Simulation summary

compound; space group; case; functional; remark; result; measured
body-centered tetragonal Ga; -; NM calculation; DFT (r2SCAN); -; cell volume per atom 18 Å³/atom; Ga (Cmcm): volume 18.68 Å³/atom (257 K, diffraction)
YCr2Si2; I4/mmm; -; DFT (r2SCAN); -; magnetization M 0.0 μB/atom; -
CrNb3Se8; P-3m1; -; r2SCAN+rVV10; the magnetic order is undecided; "largest atom-resolved magnetic moment 2.71 μB; magnetisation μ0M 0.00 T; unsigned degree of spin polarisation at EF 0.00 %"; -
FeBSe3; C2/m; -; r2SCAN+rVV10; -; cell volume per atom 18 Å³/atom; -
Pt2SnVSe6; Pm; -; r2SCAN+rVV10; the magnetic order is undecided; magnetization M 0.0 μB/atom; -
Ni2GeTe5; Pm; -; r2SCAN+rVV10; -; ΔEf -0.2 eV atom⁻¹; -
CoAgSnGe2; Pmmn; NM calculation; DFT (r2SCAN); -; cell volume per atom 18 Å³/atom; -
WMn4SiB2; I4/mcm; (001) surface; DFT (r2SCAN); -; WF 4.8 eV; -
ScAlTiO5; P-1; -; DFT (r2SCAN); -; ΔEf -3.4 eV atom⁻¹; -
NiAl2GeO6(2-1-16); R3; -; DFT (r2SCAN); -; surface energy 1.9 J m-2; -
TiSnO2; P2/m; -; r2SCAN+U+rVV10; -; "density 5.54 g/cm^3; formation energy with respect to competing phases 59 meV atom⁻¹; electronic DOS g(EF) 0.24 per eV per atom"; -
Ba3RuP3; P-1; -; DFT (r2SCAN); -; magnetization M 0.0 μB/atom; -
Co2Pd3Zn4; P4/nmm; -; DFT (r2SCAN); -; cell volume per atom 13 Å³/atom; -
Ag2IrWO6; R3; -; DFT (r2SCAN); -; "largest atom-resolved magnetic moment 0.52 μB; magnetisation μ0M 0.11 T; unsigned degree of spin polarisation at EF 24 %; magnetic energy difference ΔE = E_other − EFM (lowest-energy other order) 10 meV per magnetic atom"; -
chalcopyrite CdSiAs2; -; -; DD-r2SCANH with spin-orbit coupling; -; calculated bandgap energy 1.5 eV; band gap 1.6 eV (chalcopyrite, 298 K)
AuSb4P5; P1; -; r2SCAN+rVV10; -; cell volume per atom 25 Å³/atom; -
Al4B6O15; R3; -; DFT (r2SCAN); -; "density 2.80 g/cm^3; formation energy with respect to competing phases -7 meV atom⁻¹; atomisation energy per atom 6.65 eV atom⁻¹"; -
TaRhCu; Pnma; -; the RPA on formation and cohesion (on r2SCAN's orbitals); -; "formation energy from exact exchange plus RPA correlation (EXX+RPA) -0.31 eV atom⁻¹; cohesive energy in the random-phase approximation 5.97 eV atom⁻¹"; -
FeF3; P6_3/mmc; -; r2SCAN+U; -; bulk modulus K 52 GPa; FeF3 (R-3c): bulk modulus 12 GPa (powder, high-pressure energy-dispersive X-ray diffraction)
TiVCo; P4/nmm; -; DFT (r2SCAN); -; "largest atom-resolved magnetic moment 1.37 μB; magnetisation μ0M 0.00 T; unsigned degree of spin polarisation at EF 0.00 %; magnetic energy difference ΔE = E_other − EFM (lowest-energy other order) -6.8 meV per magnetic atom"; -
TiAsTe; Immm; -; r2SCAN+rVV10; -; cell volume per atom 20 Å³/atom; volume 20.00 Å³/atom (153 K, diffraction)
alpha-PbO2-type GeO2; -; -; DFT (r2SCAN); -; "shear modulus G 148 GPa; Young's modulus of elasticity 375 GPa"; "GeO2 (amorphous): Young's modulus 43 GPa; GeO2 (amorphous, vitreous): shear modulus 18.1 GPa (298 K)"
DyVO4; I4_1/amd; -; hybrid DFT (HSE06); 4f levels left out; calculated direct band gap 4.48 eV; band gap 3.72 eV (powder, diffuse reflectance)
Zn3In2N4; P4_2/nmc; -; DFT (r2SCAN); -; ΔEf -0.1 eV atom⁻¹; -